Na₂ZnSnSe₄ in I4̄2m by SevenNet-0 (machine-learned potential) => formation energy from the elements -0.75 eV per atom
Na₂VS₂F in C2/m by r²SCAN (remark: doubtful: it includes the strain energy of another functional's geometry) => formation energy from the elements -1.85 eV per atom
CrFBr₂ in Immm by LDA (remark: doubtful: it includes the strain energy of another functional's geometry) => formation energy from the elements -1.54 eV per atom
TiCrPd₄ in C2/m by LDA (remark: not the ground state; doubtful: it includes the strain energy of another functional's geometry) => formation energy from the elements -0.34 eV per atom
MoCo3 in P4/mmm by LDA (remark: doubtful: it includes the strain energy of another functional's geometry) => formation energy from the elements 0.05 eV per atom [lab value: MoCo3 (P63/mmc): formation enthalpy -21.2 kJ/mol, or -0.05493 eV/atom (298 K, solid-electrolyte emf data)]
V₄CrRu in P4/mmm by r²SCAN => formation energy from the elements -0.21 eV per atom
Ca₂Au₄AgSn₃ in P4̄m2 by r²SCAN-L (remark: doubtful: it includes the strain energy of another functional's geometry) => formation energy from the elements -0.40 eV per atom
MgCdO₂ in P4/nmm by SOGGA => formation energy from the elements -1.80 eV per atom
SrTeWO₆ in P3 by MS2 (remark: doubtful: it includes the strain energy of another functional's geometry) => formation energy from the elements -2.08 eV per atom
MgZrCu₄ in F4̄3m by revTPSS => formation energy from the elements -0.14 eV per atom
Y₅S₇ in C2/m by PBEsol => formation energy from the elements -2.18 eV per atom
ZrNb3Fe in R3m by LDA (remark: doubtful: it includes the strain energy of another functional's geometry) => formation energy from the elements 0.05 eV per atom
Fe₇Pt₉ in I4/mmm by HSE06 (remark: not the ground state) => formation energy from the elements -0.48 eV per atom
Y₄PdPtN₄ in Cmmm by HSE06 (remark: doubtful: it includes the strain energy of another functional's geometry) => formation energy from the elements -1.59 eV per atom
BaLi₄GeSi₂ in P4/mmm by PBEsol => formation energy from the elements -0.21 eV per atom
Pt6Ga8Si in R-3 by PBEsol+SOC => formation energy from the elements -0.57 eV per atom
Li₂UO₃ in C2/m by HSE06 (remark: doubtful: it includes the strain energy of another functional's geometry) => formation energy from the elements -2.69 eV per atom
Sc₂S₂Te in I4/mmm by PBEsol => formation energy from the elements -1.39 eV per atom
Ti5Cd3 in Cmmm by PET-OMat-S (machine-learned potential) => formation energy from the elements 0.05 eV per atom
CaRuFeP₂ in I4̄m2 by r²SCAN => formation energy from the elements -0.84 eV per atom
C₁₀H₁₂As₂ in P1̄ by rVV10 => formation energy from the elements -0.01 eV per atom
Cd₇S₅Se₂ in C2/m by LDA (remark: doubtful: it includes the strain energy of another functional's geometry) => formation energy from the elements -0.55 eV per atom
CoAuInSb in P2/m by mBEEF (remark: doubtful: it includes the strain energy of another functional's geometry) => formation energy from the elements -0.09 eV per atom
BaCrV2O8 in P-3m1 by BLYP (remark: doubtful: it includes the strain energy of another functional's geometry) => formation energy from the elements -2.57 eV per atom